According to DFT (r2SCAN), Sr2InTaO6 in P21/m has a calculated VBM–CBM gap of 4.14 eV. When Sr2InTaO6 (P21/c) is measured, the band gap is 3.84 eV (powder, diffuse reflectance).
At the hybrid DFT (HSE06) level, La2PtN2 in I4/mmm shows a calculated VBM–CBM gap of 0.19 eV.
At the GW (G0W0 from r2SCAN) level, RbNaSiF6 in F-43m (start: r²SCAN) shows a calculated VBM–CBM gap of 12.67 eV.
At the hybrid DFT (HSE06) level, LaAlH6 in R-3m shows a calculated VBM–CBM gap of 3.36 eV.
According to hybrid DFT (HSE06), CaAlSiN3 in Cc has a calculated VBM–CBM gap of 4.73 eV. Experiment gives CaAlSiN3 (orthorhombic, Cmc21) a band gap of 4.91 eV.
According to r2SCAN+rVV10, K3Sn2O4F3 in I4/mmm has a calculated VBM–CBM gap of 1.28 eV.
According to hybrid DFT (HSE06), Li2CaHfF8 in I-4 has a calculated VBM–CBM gap of 9.46 eV.
At the r2SCANh level, BeClF in Pna2_1 shows a calculated VBM–CBM gap of 7.66 eV.
At the DFT (r2SCAN) level, KNaO in P4/nmm shows a calculated VBM–CBM gap of 2.51 eV.
At the hybrid DFT (HSE06) level, BaGa2SiSe6 in P1 shows a calculated VBM–CBM gap of 3.04 eV. As measured, BaGa2SiSe6 (alloy, R3) has a band gap of 2.88 eV.
According to r2SCAN+U, CoAlBO4 in I-4 has a calculated VBM–CBM gap of 3.94 eV.
According to hybrid DFT (HSE06), Cs4AuCl3 in Pm-3m has a calculated VBM–CBM gap of 3.54 eV.
At the rev-vdW-DF2 level, NaSnN in P6_3mc shows a calculated VBM–CBM gap of 1.03 eV.
According to HSEsol, KAuS2 in Pmmm has a calculated VBM–CBM gap of 1.17 eV.
According to DFT (PBE), K2ReF6 in Fm-3m has a calculated VBM–CBM gap of 1.78 eV.
According to DFT (r2SCAN), LiMgAlF6 in P321 has a calculated VBM–CBM gap of 8.96 eV.